DFT results

In the lab, Ni2CuSn (Fm-3m) shows a volume of 13.05 Å³/atom (diffraction). When Ni$_2$CuSn (Pmmm, no. 47) is calculated with MACE-MPA-0 (machine-learned potential), the cell volume per atom is 13 Å³ per atom.
We ran r2SCAN on Sr$_2$Ni$_2$As$_2$N (P-1, no. 2) and found that its cell volume per atom is 19 Å³ per atom.
When La$_4$PtNiPd$_2$ (Pmm2, no. 25) is calculated with HSE06, the cell volume per atom is 25 Å³ per atom.
We ran r2SCAN on SrY$_2$F$_8$ (C2, no. 5) and found that its cell volume per atom is 13 Å³ per atom.
When Cs$_3$SbTe$_3$ (R3m, no. 160) is calculated with HSE06, the cell volume per atom is 49 Å³ per atom.
We ran PBEsol on Cs2TeCl4Br2 (I4/mmm) and found that its cell volume per atom is 33 Å³ per atom.
We ran r2SCAN on Ba$_2$CaRuFe$_2$O$_9$ (P-3m1, no. 164) and found that its cell volume per atom is 12 Å³ per atom.
When FInO3Se (P-1) is calculated with PBEsol, the cell volume per atom is 14 Å³ per atom.
We ran r2SCAN on Sc3VO6 (R3) and found that its cell volume per atom is 11 Å³ per atom.
When Mg$_4$CuZn (I422, no. 97) is calculated with PET-MAD-S 1.6 (machine-learned potential), the cell volume per atom is 19 Å³ per atom.
We ran PBEsol on FePd$_2$Mn$_3$Ni$_9$ (Imm2, no. 44) and found that its cell volume per atom is 11 Å³ per atom.
When Ru$_2$PtAl$_3$ (P4/mmm, no. 123) is calculated with PET-OMat-S (machine-learned potential), the cell volume per atom is 14 Å³ per atom.